{"formula": "Ag2CdP2S6", "case": "ultrathin sheet", "xc": "DFT (PBEsol)", "electron affinity χ [eV]": 4.03}
{"formula": "Fr2TaOCl5", "sg": "I4mm", "xc": "DFT (PBEsol)", "remark": "doubtful", "direction-averaged hole mass mh (harmonic mean) [m_0]": 1.925}
{"formula": "PdPtNi2Ge2", "sg": "P4mm", "xc": "TM", "DOS within ~0.4 eV of EF [states/eV per atom]": 0.243}
{"formula": "MgY3Ir3Zn2(0 1 0) surface", "sg": "Amm2", "case": "18.3 Å film", "xc": "DFT (r2SCAN)", "DOS within ~0.2 eV of EF [states/eV per atom]": 0.411}
{"formula": "zircon-type LuVO4", "sg": "I41/amd", "xc": "DD-r2SCANH", "calculated widest band gap in the vicinity of the Fermi level [eV]": 5.606, "calculated E_gap (HOMO-LUMO) [eV]": 5.606, "experimental value": "optical gap 3.76 eV (at an unstated temperature, by optical absorption, on a single crystal)"}
{"formula": "Zr2VTe4(0 0 1) surface", "sg": "C2/m", "case": "12.1 Å film", "xc": "DFT (r2SCAN)", "net magnetization [Bohr magnetons per atom]": 0.20}
{"formula": "ordered Mg0.8Zn0.2Y", "sg": "P4/mmm", "xc": "DFT (PBEsol)", "DOS within ~0.4 eV of EF [states/eV per atom]": 1.018, "Voigt–Reuss–Hill shear modulus [GPa]": 24.05, "Young's modulus E in the Hill approximation [GPa]": 61.60, "C11 [GPa]": 65.11, "C12 [GPa]": 39.09, "C13 [GPa]": 40.55}
{"formula": "Ti2Pt3Se10", "sg": "C2/m", "case": "sheet, 2 layers", "xc": "EV93", "electron affinity χ [eV]": 4.53}